DFT results

Calculations on beta-pyrochlore CsOs2O6 (at 12 GPa) with DFT-PBEsol yield a N(E) within ~0.4 eV of EF of 0.549 states/eV per atom.

With DFT-PBEsol, we obtain for rock salt GeSe in Fm-3m a G_VRH of 48.21 GPa, an aggregate Young's modulus Y (VRH) of 116.9 GPa, a C11 of 189.5 GPa, a C12 of 6.97 GPa, a C44 of 30.53 GPa and a νH of 0.213.

Calculations on ZnSiSe3 in R3c with DFT-PBE yield a C44 of 5.19 GPa.

Calculations on InTlSe2 in I4/mcm (-0.75% biaxial strain in the (001) plane) with DFT (LDA) yield a N(E) within ~0.2 eV of EF of 0.307 states/eV per atom, a strain energy of 0.442 meV/atom and a mean in-plane stress σ∥ (positive = tensile) of -0.286 GPa.

With vdW-DF, we obtain for Ta2O5 in Cmmm an atomic volume of 14.4 Å³/atom. Experimentally, Ta2O5 (Pmmm) has a volume of 12.73 Å³/atom (diffraction).

With PBE0, we obtain for Cu2O in Pn-3m (+0.75% biaxial strain in the (001) plane) a computed minimum direct band gap of 2.828 eV. In the lab, unstrained Cu2O (cuprite, Pn-3m) shows a band gap of 2.2 eV.

Calculations on bcc Fe in Im-3m (+3% biaxial strain in the (001) plane) with DFT-PBEsol yield a net magnetic moment μ of 2.21 μB per atom. In experiments on unstrained Fe (bcc, Im-3m), the saturation moment per atom is 2.2 μB.

With rSCAN, we obtain for LaNiGa2 in Cmmm (at 9 GPa) a N(E) within ~0.2 eV of EF of 0.642 states/eV per atom.

With MACE-MPA-0 (machine-learned potential), we obtain for L10 CoPd (+1% biaxial strain in the (001) plane) a strain energy of 1.751 meV/atom and a mean in-plane stress σ∥ (positive = tensile) of 2.051 GPa.

Calculations on InScAl2N4 in P3m1 (+2% biaxial strain in the (10-10) plane, other dimensions held) with SevenNet-l3i5 (machine-learned potential) yield a strain energy of 11.22 meV/atom and a mean in-plane stress σ∥ (positive = tensile) of 6.702 GPa.

Calculations on LuRu3C in Pm-3m (-2.4% biaxial strain in the (110) plane) with DFT-r2SCAN yield a N(E) within ~0.2 eV of EF of 0.563 states/eV per atom, a strain energy of 25.12 meV/atom and a mean in-plane stress σ∥ (positive = tensile) of -12.44 GPa.

With DFT-PBEsol, we obtain for CoNi3Si4 in R3 (-1% biaxial strain in the (0001) plane) a N(E) within ~0.2 eV of EF of 0.269 states/eV per atom, a strain energy of 2.423 meV/atom and a mean in-plane stress σ∥ (positive = tensile) of -3.549 GPa.

Calculations on KLaTi2O6 in I-42m with DFT-PBEsol yield a formation energy per atom of -3.13 eV/atom.

With DFT-PBE, we obtain for Zr2Fe3Ge in P63/mmc (+2% uniaxial strain along [0001]) a net magnetic moment μ of 0.69 μB per atom.

With DFT-PBEsol, we obtain for an atomically thin sheet of WPCl (+2% biaxial strain in its plane) (remark: doubtful) an electron affinity χ of 5.53 eV.

Calculations on CoTe in P63/mmc with SevenNet-l3i5 (machine-learned potential) yield an atomic volume of 17.5 Å³/atom.

Calculations on Co5PdNi4 in P3m1 with DFT-PBEsol yield an atomic volume of 10.9 Å³/atom.

Calculations on Ge3C in P-6m2 with DFT-PBEsol yield a lowest zone-center optical phonon frequency (negative if imaginary) of 48.25 cm⁻¹.

Calculations on TiMoN2 in P-6m2 (on the lattice of ZrMoN2) with DFT-PBEsol yield a N(E) within ~0.2 eV of EF of 0.273 states/eV per atom and an average electron speed at the Fermi level of 1.937 10⁵ m/s.

With PET-OMAD-S (machine-learned potential), we obtain for ordered HgSe0.25Te0.75 in R-3m a formation energy per atom of -0.07 eV/atom.

Calculations on AgTlSe2 in P3m1 with MACE-MPA-0 (machine-learned potential) yield a bulk modulus B0 of 38 GPa.

Calculations on ZnGaS2Cl in P2/m (at 3 GPa) with DFT-HSE06 yield a computed Eg of 1.88 eV.

Calculations on NbW2C3 in P63/mmc with rSCAN (remark: doubtful) yield a N(E) within ~0.4 eV of EF of 0.288 states/eV per atom.

Calculations on ordered Ge0.375Si0.625 in P3m1 (-3% biaxial strain in the (0001) plane) with GFN1-xTB (tight binding) yield a strain energy of 23.89 meV/atom and a mean in-plane stress σ∥ (positive = tensile) of -5.842 GPa.

With DFT (LDA), we obtain for CuGaAsCl in R3m a formation energy per atom of -0.18 eV/atom.

With GFN1-xTB (tight binding), we obtain for CSi5N8 in F-43m a computed Eg of 3.50 eV.

Calculations on TiMoCo6 in P-6m2 with SevenNet-l3i5 (machine-learned potential) yield a formation energy per atom of -0.20 eV/atom.

Calculations on TiTa5Ru6 in P2/m with DFT-r2SCAN yield a N(E) within ~0.4 eV of EF of 0.562 states/eV per atom.

Calculations on Sn5SiGe6 in P31m (+1.5% shear strain between [1-100] and [11-20]) with DFT-r2SCAN yield a strain energy of 0.653 meV/atom and a shear component of the stress tensor of 0.565 GPa.

Calculations on GaN in P63/mmc with LAK yield an E − EWZ of 659.4 meV/atom.

Calculations on FeCo2Si in Fm-3m with DFT-PBE yield an average electron speed at the Fermi level of 2.955 10⁵ m/s and a maximum site-projected spin moment of 2.836 μB. Experiment gives it an ordered moment of 2.6 μB (L2_1 full Heusler, for Fe, 300 K, XMCD at L2).

Calculations on B2NP in P3m1 (+1% biaxial strain in the (11-20) plane) with GFN1-xTB (tight binding) yield a strain energy of 3.134 meV/atom and a mean in-plane stress σ∥ (positive = tensile) of 5.473 GPa.